Crystal; Symmetry; Case; measured; Method; Remark; Result
HP3-SiS₂; -; Al(Si) center; -; DD-RSH-CAM; further charges may be stable; "charge-state transition level (+2/+1) referenced to the VBM 0.31 eV; charge-state transition level (+2/+1) under the CBM 4.60 eV; charge-state transition level (+1/0) referenced to the VBM 0.74 eV; charge-state transition level (+1/0) under the CBM 4.17 eV; charge-state transition level (0/-1) referenced to the VBM 0.95 eV; charge-state transition level (0/-1) under the CBM 3.96 eV"
Ta; Im-3m; -; volume = 18.06 Å³/atom (diffraction); r2SCAN meta-GGA; -; mean atomic volume 18 Å^3/atom
h-BN; P6₃/mmc; Be(B)-Mg(B) associate; -; PBE0; "Be_B–Mg_B(-1) has rearranged away from the named sites; Be_B–Mg_B(-2) has rearranged away from the named sites"; charge-state transition level (-1/-2) referenced to the VBM 2.93 eV
MgF2; Pbcn; Y on Mg's site, in the growth that favours it most; -; r²SCAN with HSE06 band edges; further charges may be stable; formation energy with the Fermi level at midgap -1.35 eV